Lu7Sc5O18 (No. 6) by HSE06 => computed E_gap 5.4 eV
KCoF4 (No. 127) by r2SCAN+U => computed E_gap 2.5 eV
LaBi3O4Te2 (Cmcm) by r2SCAN+D4 => computed E_gap 0.7 eV
Rb2Ba(O2)2 (I-42d) by HSE06 => computed E_gap 4.5 eV
TaIrGe (F-43m) by PBE => computed E_gap 0.9 eV [lab value: band gap 1.64 eV (cubic half-Heusler (LiAlSi-type), ceramic, 300 K, UV-vis diffuse reflectance)]
ScNbN2 (No. 194) by r²SCAN => computed E_gap 0.1 eV
Co2Ni (No. 62) by r²SCAN => computed E_gap 0.0 eV
BaHfCl6 (P63/m) by r2SCAN+rVV10 => computed E_gap 4.5 eV
KV2O2F5 (No. 139) by r2SCAN+rVV10 => computed E_gap 2.1 eV
KLa2NbO6 (P21/c) by r2SCANh => computed E_gap 5.0 eV
MgBr2 (No. 227), NM calculation by r2SCAN+rVV10 => computed E_gap 5.2 eV [lab value: MgBr2 (P-3m1): band gap 8.2 eV]
LiTlO2 (R-3m) by HSE06 => computed E_gap 2.1 eV